DFT results

Ba2TiTaO6 in P4/mmm by r²SCAN => density 7.46 g/cm³, energy above competing phases 9 meV/atom, cohesive energy 6.70 eV/atom, states at Fermi level 0.15 per eV per atom
In8SbAs7 in F-43m by r2SCAN+rVV10 => density 5.62 g/cm³, energy above competing phases 12 meV/atom, cohesive energy 3.17 eV/atom, states at Fermi level 0.00 per eV per atom
Cr2GeC MAX phase in P6_3/mmc by r²SCAN => Young's modulus 192 GPa; vs experiment: Young's modulus 208 GPa (211 MAX phase)
MoCoB in Pnma by r²SCAN => density 9.11 g/cm³, energy above competing phases 5 meV/atom, cohesive energy 5.90 eV/atom, states at Fermi level 0.26 per eV per atom
Zr2TiB2 in P4/mbm by r²SCAN => bulk modulus 158 GPa
Ge2TcO6 in Pbcn by HSE06 => density 6.48 g/cm³, energy above competing phases 45 meV/atom
Ga(CO3)F in P2_1/m by r2SCAN+rVV10 => net moment 0.0 μB/atom
Cr2(CN2)3 in R-3c by r²SCAN => net moment 0.5 μB/atom
SnVO3F in P2_1/c by r2SCAN+rVV10 => volume 11 Å³/atom
Pd3B2 in Pmn2_1 by r²SCAN => energy of formation -0.2 eV/atom
LaBiRuO5 in Pnma by r2SCAN+rVV10 => net moment 0.0 μB/atom
BiTeF in R3m by r2SCAN+rVV10 => net moment 0.0 μB/atom
perovskite BiInO3 in Pna2_1 by r²SCAN => energy of formation -1.5 eV/atom
Mn9Ir4Pd7 in P4mm by r²SCAN => volume 14 Å³/atom
NiF2 in Pbcn, (001)-oriented surface by r2SCAN+rVV10 => surface energy 1.0 J/m2
Nb4VN6 in P6_322, double counting: fixed, bands: r2scan, kelvin: 600 by r2SCAN+DMFT at 600 K with a fixed double counting, paramagnetic => paramagnet's gap by DMFT 0.0 eV, paramagnet's largest lasting local moment along one axis by DMFT 0.86 μB
AuHfTiO5 in Cmm2 by r2SCAN+U => net moment 0.0 μB/atom
MnZn2As2 in Ima2 by r²SCAN => energy of formation -0.3 eV/atom
Na2MgMn2P2H2 in Cmce by r²SCAN => net moment 0.0 μB/atom
FePdAl2 in Fm-3m, spin-paired calculation by r2SCAN+rVV10 => energy of formation -0.5 eV/atom
Rb2PtC2 in P-3m1 by r2SCAN+rVV10 => density 5.05 g/cm³, cohesive energy 4.77 eV/atom
Si2ON2 in R-3m by a learned potential, on a structure that the potential relaxed and DFT didn't => volume by a learned potential, on a structure that it relaxed and DFT didn't 10.37 Å³ per atom, formation energy by a learned potential, on a structure that it relaxed and DFT didn't -1.691 eV per atom, energy above rivals by a learned potential, on a structure that it relaxed and DFT didn't 158 meV per atom; vs experiment: Si2ON2 (Cmc21): volume 11.76 Å³/atom (diffraction), formation enthalpy -888 kJ/mol (powder, 298.15 K, Knudsen-cell mass spectrometry)
AlTi2O4 in Fd-3m by a test of r2SCAN+U's magnetic order (no splitting calculated) (remark: not an altermagnet) => mean altermagnetic splitting in HSE06 0.000 eV
CuSc2O3(TeO3) in Pc by r2SCAN+rVV10 => energy of formation -2.4 eV/atom
NiRh3Al4 in I4/mmm by r²SCAN => bulk modulus 204 GPa
SrMn2As2 in Pnma by HSE06 => theoretical band gap 1.7 eV
Ti2Nb3Fe10Sn5 in I4/mmm by r²SCAN => largest atomic moment 2.17 μB, magnetisation 0.00 T, size of the spin polarisation at Fermi level 0.00 %
CoPd2Cu in P-6m2 by r²SCAN => density 10.44 g/cm³, energy above competing phases 101 meV/atom, cohesive energy 4.18 eV/atom, states at Fermi level 0.83 per eV per atom
(H3O)Fe2O(AsF6)4F in Pm by r2SCAN+U+rVV10 => net moment 0.0 μB/atom
Mg2MnVO4 in P2/m by r2SCAN+U => largest atomic moment 4.19 μB, magnetisation 0.00 T, lead of parallel spins over the best other order -145 meV per magnetic atom
MgPd8Pt71 in P4/m by r²SCAN => energy of formation 0.0 eV/atom
ScMo2N3 in Fdd2 by r²SCAN => energy of formation -1.1 eV/atom